{"formula": "Ir₂Cu", "sg": "I4/mmm, #139", "xc": "r2SCAN", "ρλ perpendicular to the c-axis [10⁻¹⁶ Ω m²]": 7.252, "out-of-plane (c-axis) ρλ product [10⁻¹⁶ Ω m²]": 7.622}
{"formula": "MgCdSeS", "sg": "Cc, #9", "xc": "r²SCAN+D4", "static k value": 8}
{"formula": "Ti₃Rh₂Ag", "sg": "P4/mmm, #123", "xc": "rev-vdW-DF2", "net spin moment [μ_B/atom]": 0.2}
{"formula": "Y₂BiSbSe₆", "sg": "Pm, #6", "xc": "PBEsol", "lowest Γ-point phonon frequency excluding acoustic modes (imaginary reported as negative) [cm-1]": 47.03}
{"formula": "BaAu₂In₂", "sg": "I4/mmm, #139", "xc": "HSE12s", "density of states N(E) averaged over approximately E_F ± 0.2 eV [states/eV per atom]": 0.494, "Hill shear modulus [GPa]": 19.11, "polycrystalline Young's modulus (Hill) [GPa]": 51.27, "elastic stiffness c11 [GPa]": 78.96, "elastic stiffness c12 [GPa]": 29.97, "elastic stiffness c13 [GPa]": 48.62}
{"formula": "PtAu2In", "sg": "P4/mmm", "xc": "PBEsol", "lowest Γ-point phonon frequency excluding acoustic modes (imaginary reported as negative) [cm-1]": 73.30}
{"formula": "AuCuGa₂O₄", "sg": "P-6m2, #187", "case": "at a pressure of 16 GPa", "xc": "HSE06", "atomic volume [Å³ per atom]": 11}
{"formula": "C15 NbCo₂", "sg": "Fd-3m, #227", "xc": "MACE-MPA-0 (machine-learned potential)", "enthalpy of formation [eV/atom]": -0.2, "measured": "formation enthalpy = -13.7 kcal/mol (298 K)"}
{"formula": "TiGaB", "sg": "P-6m2", "case": "+0.5% biaxial strain in the (0001) plane", "xc": "MACE-MPA-0 (machine-learned potential)", "remark": "without LO-TO splitting", "top zone-centre optical mode [cm-1]": 618}
{"formula": "SrPb₃S₄", "sg": "R-3m, #166", "case": "ε_[1-100] = -0.5%, uniaxial", "xc": "PBEsol", "strain energy per atom [meV/atom]": 0.129, "uniaxial stress (+ tensile, − compressive) [GPa]": -0.317}
{"formula": "HfZr2SiO8", "sg": "I-42m", "case": "at 20 GPa", "xc": "CAM-B3LYP", "theoretical band gap [eV]": 9.2}
{"formula": "ScCu₂GaO₄", "sg": "P-3m1, #164", "xc": "DD-RSH-CAM", "theoretical smallest valence-to-conduction band gap at the same k-point [eV]": 4.844}
{"formula": "PbS₂", "sg": "Pbcn, #60", "xc": "GAM", "remark": "doubtful: it includes the strain energy of another functional's geometry", "enthalpy of formation [eV/atom]": -0.2}
{"formula": "MgAl2S4", "sg": "R-3m", "xc": "M05", "theoretical smallest valence-to-conduction band gap at the same k-point [eV]": 4.328, "measured": "MgAl2S4 (Pnma): optical gap = 4.33 eV (at 13 K, by optical absorption, on a single crystal)"}
{"formula": "Ti2VPt", "sg": "P4/mmm", "xc": "r2SCAN", "ρ(300 K) [μΩ·cm]": 21}
{"formula": "V₆WMo", "sg": "Amm2, #38", "xc": "r2SCAN", "density of states N(E) averaged over approximately E_F ± 0.2 eV [states/eV per atom]": 1.286}
{"formula": "TiPtCu₂", "sg": "I4/mmm, #139", "xc": "r2SCAN", "density of states N(E) averaged over approximately E_F ± 0.2 eV [states/eV per atom]": 0.641, "mean Fermi velocity ⟨v_F⟩ [10⁵ m/s]": 3.286, "free-carrier plasma energy averaged over all directions [eV]": 4.562, "intraband plasma frequency ω_p (E ∥ ab) [eV]": 5.129, "c-axis Drude plasma frequency [eV]": 3.132, "ρ_0λ averaged over transport directions [10⁻¹⁶ Ω m²]": 10.26}
{"formula": "CuSi₂P₃", "sg": "Imm2, #44", "xc": "PET-OMat-S+D3(BJ) (machine-learned potential)", "compression modulus [GPa]": 102}
{"formula": "AgInCl₄", "sg": "I-4, #82", "xc": "r2SCAN", "static k value": 6}
{"formula": "B19 TiAu", "xc": "PBEsol", "remark": "without LO-TO splitting", "top zone-centre optical mode [cm-1]": 229}
{"formula": "VO", "sg": "P4/nmm, #129", "xc": "MACE-MPA-0 (machine-learned potential)", "remark": "doubtful: it relaxed to a cell whose proportions differ from the given one's by over 8%; without LO-TO splitting", "top zone-centre optical mode [cm-1]": 295}
{"formula": "Sc₄Pd₄AgAu₃", "sg": "Imm2, #44", "xc": "PBEsol", "density of states N(E) averaged over approximately E_F ± 0.4 eV [states/eV per atom]": 0.533, "highest Γ-point phonon frequency of the simulation cell [cm-1]": 243.9, "E_mix (ref. ScPdAg and ScPdAu, both I4mm) [meV/atom]": -3.913}
{"formula": "Zr₃Pd₄As₄", "sg": "I-42m, #121", "xc": "PBEsol", "electron effective mass [m_e]": 0.40}
{"formula": "IrNiCuAl", "sg": "F-43m, #216", "xc": "SOGGA11", "atomic volume [Å³ per atom]": 13}